Simulation summary

At the r2SCAN level, SrAl (R-3m) shows a volume per atom of 37.2 A^3/atom.

At the r2SCAN level, tetragonal Ir1 Pd1 (P4/mmm) shows a volume per atom of 14.5 A^3/atom.

At the PET-OMat-S (machine-learned potential) level, Cd2Sn2P3Sb (C2) (+4.5% biaxial strain in the (010) plane) shows a volume per atom of 29.5 A^3/atom.

According to TPSS, tetragonal Cl1 Cs1 F1 (I4/mmm) has a volume per atom of 30.4 A^3/atom.

According to PBEsol, cubic C1 Hf3 N3 Nb1 (Pm-3m) has a volume per atom of 11.4 A^3/atom.

At the PBEsol level, BaFe2P2 (I4/mmm) shows a volume per atom of 17.2 A^3/atom. Experimentally, BaFe2P2 (I4/mmm) has a volume of 18.35 Å³/atom (diffraction).

At the GFN1-xTB (tight binding) level, orthorhombic S2 Ti1 (Pbcn) shows a volume per atom of 17.6 A^3/atom. In the lab, S2 Ti1 (C2/m) shows a volume of 39.12 Å³/atom (diffraction).

At the AM05 level, monoclinic Ag2 Ga2 S3 Te1 (C2) (-0.75% biaxial strain in the (010) plane) shows a volume per atom of 23.0 A^3/atom.